Compound  Space group  System  Method  Calculated energy band gap [eV]  expt.
SrNi₃  R-3m  -  r2SCAN  0.00  -
Sr₂Li₂BiSbTe₆  Pm  1 + 1 superlattice  AM05  1.01  -
TiNbMoCu  Pmmm  1 + 1 superlattice  r2SCAN  0.00  -
post-perovskite calcium iridate  -  -  PBEsol  0.00  band gap 0.34 eV (post-perovskite, resistivity)